Calculated properties

Mg1 O12 Re2 Sr4 [R$\bar{3}$m, #166] | HSE06 hybrid DFT | calculated E$_{g}$ 3.2 eV
KGa3Cl8 [C2/m] | HSE06 hybrid DFT | calculated E$_{g}$ 5.1 eV
alumohydrocalcite (CaAl$_{2}$(CO$_{3}$)$_{2}$(OH)$_{4}$·4H$_{2}$O) | HSE06 hybrid DFT | calculated E$_{g}$ 7.3 eV
C1 N2 O2 Pr2 [P$\bar{3}$m1, #164] | GW (G0W0@r2SCAN) (remark: 4f levels left out) | calculated E$_{g}$ 5.6 eV
Ba2 Ce1 O6 U1 [I4/m, #87] | HSE06 hybrid DFT | calculated E$_{g}$ 2.7 eV
Bi4 Mn1 Te7 [C2/m, #12] | r2SCAN+rVV10 | calculated E$_{g}$ 0.9 eV
Au1 Mn1 Te2 [R$\bar{3}$m, #166] | HSE06 hybrid DFT | calculated E$_{g}$ 0.0 eV
Ag1 Ba1 Bi1 Sr1 [F$\bar{4}$3m, #216] | HSE06 hybrid DFT | calculated E$_{g}$ 0.2 eV
Cu1 Ir3 Zn4 [I4/mmm, #139] | r2SCAN meta-GGA | calculated E$_{g}$ 0.0 eV
Cs2 O12 Pu3 Sc1 [R$\bar{3}$m, #166] | HSE06 hybrid DFT | calculated E$_{g}$ 2.5 eV
Ge1 Na2 O4 Yb1 [I$\bar{4}$2m, #121] | HSE06 hybrid DFT | calculated E$_{g}$ 1.0 eV
Al1 Au4 In1 [P2$_{1}$/m, #11] | HSE06 hybrid DFT | calculated E$_{g}$ 0.0 eV
Li6 O6 Po1 [R$\bar{3}$m, #166] | HSE06 hybrid DFT | calculated E$_{g}$ 3.1 eV
Co3 Hg2 O8 [P$\bar{1}$, #2] | HSE06 hybrid DFT | calculated E$_{g}$ 1.9 eV
SrPd2As2 [P4/nmm] | r2SCAN meta-GGA | calculated E$_{g}$ 0.0 eV; vs experiment: SrPd2As2 (I4/mmm): band gap 0 eV (a metal, no gap)
Cs1 O6 Ru1 Te1 [Imma, #74] | HSE06 hybrid DFT | calculated E$_{g}$ 2.1 eV
RbEu3F10 [Fm-3m] | HSE06 hybrid DFT | calculated E$_{g}$ 5.1 eV
Cs2WOF5 [I4mm] | HSE06 hybrid DFT | calculated E$_{g}$ 3.1 eV
Y2TiCo2 [Immm] | r2SCAN meta-GGA | calculated E$_{g}$ 0.0 eV
Cl1 Se2 Tl5 [P4/ncc, #130] | HSE06 hybrid DFT | calculated E$_{g}$ 0.7 eV
Hg2IrF6 [P42/mnm] | HSE06 hybrid DFT | calculated E$_{g}$ 1.9 eV
Ca2CdSb2 [Pnma] | r2SCAN+rVV10 | calculated E$_{g}$ 0.6 eV
Fe1 Pt2 Zn1 [Pmmm, #47] | r2SCAN meta-GGA | calculated E$_{g}$ 0.0 eV
As1 Cr2 O6 Tc1 [P1, #1] | r2SCAN+U | calculated E$_{g}$ 0.7 eV